KSbO2S (P4mm, #99) | DFT-PBE | volume: 19.7 Å³/atom
Co3Ge2S2 (R-3m, #166), uniaxial strain ∥ [0001]: +1.2% | DFT-PBEsol | lattice constant a: 5.081 Å | lattice constant c: 12.45 Å | density: 6.914 g/cm³ | mean distance to the nearest neighbour: 2.243 Å | shortest distance from Co to its first shell of neighbours: 2.124 Å | longest distance from Co to its first shell of neighbours: 2.124 Å
SnCsClIBr (P4/mmm, #123), uniaxial strain ∥ [100]: -1.2% | DFT-r2SCAN | volume: 40.7 Å³/atom
CoTi (P4/nmm, #129) | PET-OMat-S (machine-learned potential) | energy of formation: -0.17 eV/atom; vs experiment: CoTi (Pm-3m): formation enthalpy -82.6 kJ/mol (298 K, direct synthesis calorimetry)
Ag3CuS2 (Ibam) | DFT-PBEsol | lattice constant a: 7.328 Å | lattice constant b: 10.82 Å | lattice constant c: 6.012 Å | density: 6.285 g/cm³ | mean distance to the nearest neighbour: 2.336 Å; vs experiment: Ag3CuS2 (jalpaite, I41/amd): density 6.827 g/cm³ (calculated from X-ray cell)
NiRu2PtSi4 (Pm, #6) | DFT-PBEsol | density: 8.869 g/cm³ | mean distance to the nearest neighbour: 2.372 Å | lattice constant a: 5.493 Å | lattice constant b: 3.084 Å | lattice constant c: 6.280 Å | β of the conventional cell: 90.23 °
PtS2, two-dimensional structure | DFT-PBEsol (remark: without LO-TO splitting) | top optical phonon: 335 cm-1
MoGeSi (I4mm, #107), (001) biaxial strain, ε = +2% | PET-MAD-S 1.6 (machine-learned potential) | volume: 14.6 Å³/atom
ordered In0.5Ga0.5S0.125Se0.875 (Pm, #6), uniaxial strain ∥ [010]: -2.4% | PBE+D3(BJ) | mean electron mass: 0.11 m_e
Zn3HgCd2S6 (P3m1, #156) | HSE06@PBE | theoretical band gap: 1.71 eV
AlCaLiF6 (P-31m, #162) | vdW-DF | energy relative to the P-31c order: 324.3 meV/atom
MoZrTi2Si4 (Pmmm), on the lattice of HfZrTi2Si4 | WC | density of states within about 0.2 eV of the Fermi level: 0.594 states/eV per atom
MgCdTe2 (P-4m2) | DFT-PBEsol (remark: without LO-TO splitting) | top optical phonon: 255 cm-1
ordered Sn0.5Ge0.5Se, two-dimensional structure, strained +1.5% along both in-plane axes | r2SCAN+rVV10 | electron affinity: 3.89 eV
Heusler Ni2FeSi | AM05 | density of states within about 0.2 eV of the Fermi level: 0.909 states/eV per atom | mean Fermi velocity: 3.194 10⁵ m/s | spin polarisation near the Fermi level: -51.16 % | largest spin moment on one atom: 2.612 μB
Al5Zn2 (C2/m, #12) | DFT-PBE | lowest optical phonon at the zone centre (negative if imaginary): 70.57 cm⁻¹